Calculations on cotunnite-type PbBr2 (Pnma) with PBEsol yield a density of 6.818 g/cm3, an avg. NN distance rNN of 2.974 Å, a unit-cell parameter a of 7.951 Å, a length of lattice vector b of 4.679 Å, a unit-cell edge length c of 9.610 Å and a d_avg (Br site to first-shell neighbours) of 3.108 Å. When it is measured, the density is 6.66 g/cm³ (given as specific gravity) and a = 8.068, b = 4.767, c = 9.466 Å (diffraction, on the paper's own axes).

With HSE06, we obtain for LiGeBiS3 (P3m1) a density of 5.031 g/cm3, an avg. NN distance rNN of 2.677 Å, a unit-cell parameter a of 3.899 Å, a unit-cell edge length c of 9.647 Å and an average S-site bond length (6 nearest neighbors) of 2.772 Å.

With PBEsol, we obtain for ULi2O3 (C2/m) a density of 7.303 g/cm3, an avg. NN distance rNN of 2.155 Å, a unit-cell parameter a of 5.524 Å, a length of lattice vector b of 9.847 Å, a unit-cell edge length c of 5.273 Å and an angle between the a and c axes of the conventional cell of 108.0 deg.

Calculations on Ca2Pd3As (R-3m) with r2SCAN yield a density of 6.967 g/cm3, an avg. NN distance rNN of 2.790 Å, a unit-cell parameter a of 5.563 Å, a unit-cell edge length c of 12.65 Å and an average Pd-site bond length (6 nearest neighbors) of 2.738 Å.

Calculations on InCo2Zr (Fm-3m) with PBEsol yield a density of 9.088 g/cm3, an avg. NN distance rNN of 2.679 Å, a unit-cell parameter a of 6.186 Å and an average In-site bond length (8 nearest neighbors) of 2.679 Å.

With HSE06, we obtain for Al2Cd3S5Se (R3) a density of 3.809 g/cm3, an avg. NN distance rNN of 2.371 Å, a unit-cell parameter a of 7.075 Å, a unit-cell edge length c of 19.02 Å and an average Cd-site bond length (4 nearest neighbors) of 2.567 Å.

With PBEsol, we obtain for ZrSrF6 (R-3) a density of 2.825 g/cm3, an avg. NN distance rNN of 2.062 Å, a unit-cell parameter a of 6.242 Å, a unit-cell edge length c of 15.30 Å and an average Zr-site bond length (6 nearest neighbors) of 2.013 Å.

Calculations on Pb4Si7C (Pm) with r2SCAN yield a density of 6.078 g/cm3, an avg. NN distance rNN of 2.338 Å, a unit-cell parameter a of 8.955 Å, a length of lattice vector b of 3.249 Å, a unit-cell edge length c of 9.853 Å and an angle between the a and c axes of the conventional cell of 98.58 deg.

Calculations on zinc-blende MgTe (+1% biaxial strain in the (110) plane) with PBEsol yield a density of 3.738 g/cm3, an avg. NN distance rNN of 2.795 Å, a min. Te–1NN distance of 2.795 Å, a longest Te bond length in the first coordination shell of 2.803 Å and an εzz (z normal to the (110) plane) of -0.947 %. In the lab, unstrained MgTe (wurtzite, P63mc) shows a density of 3.85 g/cm³.

With PBEsol, we obtain for Sn5S3Se2 (Immm) a density of 5.701 g/cm3, an avg. NN distance rNN of 2.880 Å, a unit-cell parameter a of 4.116 Å, a length of lattice vector b of 5.833 Å, a unit-cell edge length c of 20.57 Å and an average Sn-site bond length (6 nearest neighbors) of 2.912 Å.

With r2SCAN, we obtain for SnGa4Zn3Sr2 (P-4m2) a density of 6.004 g/cm3, an avg. NN distance rNN of 2.734 Å, a unit-cell parameter a of 4.376 Å, a unit-cell edge length c of 11.11 Å and an average Sn-site bond length (4 nearest neighbors) of 2.738 Å.

With r²SCAN+D3(BJ), we obtain for VMoWReSe8 (Pmm2) a density of 7.949 g/cm3, an avg. NN distance rNN of 2.493 Å, a unit-cell parameter a of 3.317 Å, a length of lattice vector b of 12.63 Å, a unit-cell edge length c of 5.729 Å and an average V-site bond length (6 nearest neighbors) of 2.477 Å.

With HSE06, we obtain for Sr2CoZnO2Te2 (P3m1) a density of 5.177 g/cm3, an avg. NN distance rNN of 2.226 Å, a unit-cell parameter a of 4.194 Å, a unit-cell edge length c of 12.36 Å and an average Te-site bond length (3 nearest neighbors) of 2.653 Å.

Calculations on Co4IrRhSi2 (P-4m2) with PBEsol yield a density of 10.54 g/cm3, an avg. NN distance rNN of 2.465 Å, a unit-cell parameter a of 4.152 Å, a unit-cell edge length c of 5.363 Å and an average Co-site bond length (8 nearest neighbors) of 2.471 Å.

With PBEsol, we obtain for Zn5AgIr2 (I4/mmm) a density of 12.33 g/cm3, an avg. NN distance rNN of 2.672 Å, a unit-cell parameter a of 5.473 Å, a unit-cell edge length c of 7.369 Å and an average Ag-site bond length (12 nearest neighbors) of 2.693 Å.

With HSE06, we obtain for RhKCs2F6 (Fm-3m) a density of 4.541 g/cm3, an avg. NN distance rNN of 2.297 Å, a unit-cell parameter a of 9.139 Å and an average K-site bond length (6 nearest neighbors) of 2.584 Å. As measured, it has a density of 4.59 g/cm³ (elpasolite, powder) and a = 9.049 Å (elpasolite, powder).

With PBEsol, we obtain for SnAg4Sr (F-43m) a density of 8.534 g/cm3, an avg. NN distance rNN of 2.959 Å, a unit-cell parameter a of 7.918 Å and an average Ag-site bond length (6 nearest neighbors) of 2.799 Å.

Calculations on Zn3BeMgSe5 (Imm2) with HSE06 yield a density of 4.628 g/cm3, an avg. NN distance rNN of 2.419 Å, a unit-cell parameter a of 3.962 Å, a length of lattice vector b of 3.962 Å, a unit-cell edge length c of 28.54 Å and an average Be-site bond length (4 nearest neighbors) of 2.304 Å.

With r2SCAN, we obtain for La3Ni2N6 (I4/mmm) (remark: not the ground state; doubtful) a density of 6.638 g/cm3, an avg. NN distance rNN of 2.169 Å, a unit-cell parameter a of 3.821 Å, a unit-cell edge length c of 21.19 Å and a d_avg (N site to first-shell neighbours) of 2.180 Å.

With r²SCAN+rVV10, we obtain for TiHf2Se3Te3 (P3m1) a density of 7.003 g/cm3, an avg. NN distance rNN of 2.724 Å, a unit-cell parameter a of 3.791 Å, a unit-cell edge length c of 19.52 Å and an average Hf-site bond length (6 nearest neighbors) of 2.719 Å.

With r2SCAN, we obtain for LaZr (Pm-3m) a density of 6.733 g/cm3, an avg. NN distance rNN of 3.328 Å, a unit-cell parameter a of 3.843 Å and an average Zr-site bond length (8 nearest neighbors) of 3.328 Å.

Calculations on PbGe2SeTe2 (I4/mmm) with r2SCAN yield a density of 6.847 g/cm3, an avg. NN distance rNN of 2.947 Å, a unit-cell parameter a of 4.277 Å, a unit-cell edge length c of 18.21 Å and an average Pb-site bond length (6 nearest neighbors) of 3.079 Å.

With PBEsol, we obtain for infinite-layer NiYO2 (P4/mmm) a density of 6.668 g/cm3, an avg. NN distance rNN of 2.038 Å, a unit-cell parameter a of 3.802 Å, a unit-cell edge length c of 3.094 Å and an average Y-site bond length (8 nearest neighbors) of 2.451 Å.

With PBEsol, we obtain for Ru4InCo (Pm) a density of 11.53 g/cm3, an avg. NN distance rNN of 2.567 Å, a unit-cell parameter a of 4.632 Å, a length of lattice vector b of 2.727 Å, a unit-cell edge length c of 6.593 Å and an angle between the a and c axes of the conventional cell of 91.61 deg.

With r2SCAN, we obtain for TaSTe (F-43m) a density of 7.611 g/cm3, an avg. NN distance rNN of 2.585 Å, a unit-cell parameter a of 10.59 Å and an average Ta-site bond length (3 nearest neighbors) of 2.419 Å.

Calculations on Cd6SSe2Te3 (C2/m) with r2SCAN yield a density of 6.755 g/cm3, an avg. NN distance rNN of 2.791 Å, a unit-cell parameter a of 21.60 Å, a length of lattice vector b of 4.121 Å, a unit-cell edge length c of 7.312 Å and an angle between the a and c axes of the conventional cell of 109.6 deg.

Calculations on In8CoY2 (P4/mmm) with r2SCAN yield a density of 7.602 g/cm3, an avg. NN distance rNN of 2.985 Å, a unit-cell parameter a of 4.564 Å, a unit-cell edge length c of 12.12 Å and an average Y-site bond length (12 nearest neighbors) of 3.242 Å.

Calculations on IrFeCaGe2 (F222) (F222 order) with r2SCAN yield a density of 8.174 g/cm3, an avg. NN distance rNN of 2.573 Å, a unit-cell parameter a of 5.667 Å, a length of lattice vector b of 10.62 Å and a unit-cell edge length c of 17.56 Å.

Calculations on Zr2HgGa (P4/mmm) with r2SCAN yield a density of 9.480 g/cm3, an avg. NN distance rNN of 2.952 Å, a unit-cell parameter a of 3.064 Å, a unit-cell edge length c of 8.450 Å and an average Ga-site bond length (12 nearest neighbors) of 2.964 Å.

Calculations on InPbN (P4/nmm) with r²SCAN+rVV10 yield a density of 9.249 g/cm3, an avg. NN distance rNN of 2.183 Å, a unit-cell parameter a of 3.899 Å, a unit-cell edge length c of 7.938 Å and an average Pb-site bond length (5 nearest neighbors) of 2.671 Å.

Calculations on SrI2 (P63/mmc) with HSE06 yield a density of 4.828 g/cm3, an avg. NN distance rNN of 3.511 Å, a unit-cell parameter a of 5.744 Å, a unit-cell edge length c of 8.221 Å and a d_avg (I site to first-shell neighbours) of 3.823 Å. Experimentally, SrI2 (Pbca) has a density of 4.55 g/cm³.

With PBEsol, we obtain for MgMnCoPt (P42/mmc) a density of 10.35 g/cm3 and an avg. NN distance rNN of 2.594 Å.